With PBEsol+D3(BJ), we obtain for trigonal CdB₂I₈ (space group P-3m1, no. 164) (remark: doubtful) a hole mass (harmonic mean over directions) of 1.089 m_e. Calculations on cubic VN (space group Fm-3m, no. 225) (with the lattice vectors of NbN) with DFT-PBE (remark: doubtful) yield a spin polarisation near the Fermi level of 56.76 %. With LAK, we obtain for tetragonal TlGaBi₂ (space group P4/mmm, no. 123) (-1.6% [100] uniaxial strain) a volume of 33.1 Å³/atom. With DFT-PBE, we obtain for Sr2VNbO6 (space group P4/mmm) (-1.5% biaxial strain in the (001) plane) a volume of 12.4 Å³/atom. With PBE+U, we obtain for triclinic CoV₂P₄O₁₄ (space group P-1, no. 2) a net magnetic moment of 0.05 μB/atom. With DFT-PBEsol, we obtain for orthorhombic Sr₆SiGeO₂ (space group Imm2, no. 44) a volume of 25.1 Å³/atom. With DFT-r2SCAN, we obtain for tetragonal SnPbSi₂Ge₄ (space group I-4, no. 82) ((001) biaxial strain, ε = -2%) a strain normal to the (001) plane of 1.584 %. Calculations on monoclinic InTaCl₈ (space group P2, no. 3) with PBE+D3(BJ) yield a volume of 27.8 Å³/atom. With DFT-PBEsol, we obtain for Hf3Si3N8 (space group R3) (remark: doubtful) a mean electron effective mass of 1.00 m_e. With MS2, we obtain for cubic BN (P = 3 GPa) a volume of 5.8 Å³/atom. As measured, BN (F-43m) at ambient pressure has a volume of 5.91 Å³/atom (diffraction). With DFT-PBEsol, we obtain for BaSrSb4O12 (space group P2/m) (+2.25% uniaxial strain along [100], other dimensions held) (remark: doubtful) an energy relative to the unstrained cell of 4.675 meV/atom. Calculations on rhombohedral LiSbSe₂ (space group R-3m, no. 166) with DFT-PBEsol yield a formation energy of -0.64 eV/atom.